Simulation summary

compound & space group & system & functional & remark & result & lab value \\
\hline
Mg$_4$S$_3$Te & P3m1 & Sb incorporated on the Te sublattice (Sb$_{\mathrm{Te}}$), 1 out of 4 & r2SCAN0 & - & calculated ε(lowest unoccupied) − ε(highest occupied) 0.000 eV & - \\
Na$_2$ZnHfO$_4$ & C2/m & La incorporated on the Hf sublattice (La$_{\mathrm{Hf}}$), 16.7% La-doped & B3LYP & - & calculated ε(lowest unoccupied) − ε(highest occupied) 0.000 eV & - \\
WMoS$_3$Se & P3m1 & Sb incorporated on the Mo sublattice (Sb$_{\mathrm{Mo}}$), 1 out of 4 & rVV10 & - & calculated ε(lowest unoccupied) − ε(highest occupied) 0.000 eV & - \\
Ga$_3$Al$_3$PSb$_5$ & P3m1 & neutral Sb vacancy (V$_{\mathrm{Sb}}$) (site 1 of 5), simulation box of 36 atoms & DFT (LDA) & - & calculated ε(lowest unoccupied) − ε(highest occupied) 0.000 eV & - \\
Ti$_2$Ge$_2$SeS & P4mm & neutral H interstitial (H$_{\mathrm{i}}$), simulation box of 24 atoms & DFT (LDA) & - & calculated ε(lowest unoccupied) − ε(highest occupied) 0.000 eV & - \\
B20 CoSi & P213 & As substituting for Si, 1 in 16 & DFT-PBE & - & calculated ε(lowest unoccupied) − ε(highest occupied) 0.000 eV & - \\
WMoTe4 & P-6m2 & In substituting for Mo, 1 in 4 & HSEsol & - & calculated ε(lowest unoccupied) − ε(highest occupied) 0.000 eV & - \\
Al2Se3 & Cc & Sb substituting for Se (site 1 of 3), 16.7% Sb & DFT-PBEsol & - & calculated ε(lowest unoccupied) − ε(highest occupied) 0.000 eV; calculated widest DOS gap near the Fermi level E$_F$ 0.247 eV & undoped Al2Se3 (Cc): band gap 3.1 eV \\
YSc$_3$AlN$_5$ & R3m & O incorporated on the N sublattice (O$_{\mathrm{N}}$) (site 1 of 5), 1 out of 15 & DFT (LDA) & - & calculated ε(lowest unoccupied) − ε(highest occupied) 0.000 eV & - \\
In$_7$As$_6$Sb & R3m & Hg incorporated on the In sublattice (Hg$_{\mathrm{In}}$) (site 1 of 7), 14.3% Hg-doped & DFT-r2SCAN & - & calculated ε(lowest unoccupied) − ε(highest occupied) 0.000 eV & - \\
GeBi$_2$Se$_2$Te$_2$ & - & 2D sheet & DFT-PBE & - & calculated ε(lowest unoccupied) − ε(highest occupied) 0.026 eV & - \\
Cd$_3$S$_2$Se & P3m1 & Ga incorporated on the Cd sublattice (Ga$_{\mathrm{Cd}}$) (next to 3 S and 1 Se), 16.7% Ga-doped & WC & - & calculated ε(lowest unoccupied) − ε(highest occupied) 0.000 eV & - \\
As2Te3 & C2/m & neutral Te-on-As antisite (next to 1 As and 5 Te), 30-atom cell & PBE+D3 & doubtful & calculated ε(lowest unoccupied) − ε(highest occupied) 0.000 eV & - \\
Pb$_4$SSe$_3$ & Pmmm & - & DFT-PBEsol & - & calculated ε(lowest unoccupied) − ε(highest occupied) 0.096 eV & - \\
GaAlPSb & P3m1 & neutral antisite P on the Ga sublattice (P$_{\mathrm{Ga}}$), simulation box of 36 atoms & DFT (LDA) & - & calculated ε(lowest unoccupied) − ε(highest occupied) 0.000 eV & - \\
open-framework elemental silicon (Si24) & Cmcm & neutral vacancy (V$_{\mathrm{Si}}$) (site 1 of 3), simulation box of 36 atoms & DFT-PBE & doubtful: the moment doesn't fit the electron count, so bands are partly filled on this k-mesh & calculated ε(lowest unoccupied) − ε(highest occupied) 0.000 eV & - \\
WMo3Te8 & P-6m2 & neutral W-on-Te antisite (site 3 of 4), 36-atom cell & rVV10 & - & calculated ε(lowest unoccupied) − ε(highest occupied) 0.000 eV & - \\
ε-InSe & P-6m2 & P substituting for Se (site 2 of 2), 1 in 16 & PBE+D3(BJ) & doubtful: the moment doesn't fit the electron count, so bands are partly filled on this k-mesh & calculated ε(lowest unoccupied) − ε(highest occupied) 0.000 eV & - \\
InGe$_2$BiSe$_5$ & P3m1 & - & DFT-PBE & - & calculated ε(lowest unoccupied) − ε(highest occupied) 0.000 eV & - \\
LiGaSiO$_4$ & C2/m & neutral H interstitial (H$_{\mathrm{i}}$), simulation box of 28 atoms & DFT (LDA) & - & calculated ε(lowest unoccupied) − ε(highest occupied) 0.000 eV & - \\
HgS (mercury(II) sulfide) & P6$_3$mc & Ga incorporated on the Hg sublattice (Ga$_{\mathrm{Hg}}$) (site 1 of 3), 5.56% Ga-doped & AM05 & - & calculated ε(lowest unoccupied) − ε(highest occupied) 0.000 eV & - \\
In$_6$P$_4$SbAs & C222 & neutral In vacancy (V$_{\mathrm{In}}$) (next to 4 P), simulation box of 24 atoms & DFT-PBEsol & doubtful: it relaxed to a cell whose proportions differ from the given one's by over 8% & calculated ε(lowest unoccupied) − ε(highest occupied) 0.000 eV & - \\
Sn4S5Se3 & P3m1 & - & DFT (LDA) & - & calculated ε(lowest unoccupied) − ε(highest occupied) 0.170 eV & - \\
PbSi$_2$N$_4$ & I$\bar{4}$2d & - & HSE06+D3(BJ) & - & calculated ε(lowest unoccupied) − ε(highest occupied) 2.022 eV & - \\
In$_5$AlN$_6$ & R3 & O incorporated on the N sublattice (O$_{\mathrm{N}}$) (site 4 of 4), 8.33% O-doped & DFT-PBEsol & - & calculated ε(lowest unoccupied) − ε(highest occupied) 0.000 eV & - \\
Nb$_3$AsP$_2$ & C2 & Si incorporated on the P sublattice (Si$_{\mathrm{P}}$) (site 1 of 3), 8.33% Si-doped & DFT-PBE & - & calculated ε(lowest unoccupied) − ε(highest occupied) 0.000 eV & - \\
Mg$_3$ZnSi$_4$N$_8$ & P1 & neutral interstitial N (N$_{\mathrm{i}}$), simulation box of 32 atoms & DFT-HSE06 & - & calculated ε(lowest unoccupied) − ε(highest occupied) 2.194 eV; total magnetic moment per cell 1 Bohr magnetons; largest local magnetic moment (spin contribution) 0.200 Bohr magnetons & - \\
Mg$_2$CdZn$_3$O$_6$ & P3m1 & P incorporated on the O sublattice (P$_{\mathrm{O}}$) (site 5 of 6), 1 out of 18 & DFT-PBEsol & doubtful: the moment doesn't fit the electron count, so bands are partly filled on this k-mesh & calculated ε(lowest unoccupied) − ε(highest occupied) 0.000 eV & - \\
SnPtS3Se & P3m1 & Sb substituting for Pt, under -0.8% of biaxial strain in the (0001) plane (on the ordered crystal's own axes), 25% Sb & DFT (LDA) & - & calculated ε(lowest unoccupied) − ε(highest occupied) 0.000 eV & - \\
Sn$_2$Si$_3$Ge$_5$ & Cm & - & SCAN & - & calculated ε(lowest unoccupied) − ε(highest occupied) 0.000 eV & - \\
CrCl$_3$ (chromic chloride) & P3$_2$12 & neutral Cl vacancy (V$_{\mathrm{Cl}}$) (site 2 of 3), simulation box of 24 atoms & rev-vdW-DF2 & - & calculated ε(lowest unoccupied) − ε(highest occupied) 0.363 eV & - \\
HfZr$_3$Si$_4$S$_4$ & I4mm & - & HSEsol & - & calculated ε(lowest unoccupied) − ε(highest occupied) 0.000 eV & - \\